DFT results

Task: estimate the DD-r2SCANH with spin-orbit coupling result for Cl2O5Sb4 (P2_1/c).
Answer: calculated band gap 4.1 eV
Measurements on Cl2O5Sb4 (P21/c) find a band gap of 3.4 eV (powder, UV-vis absorption edge).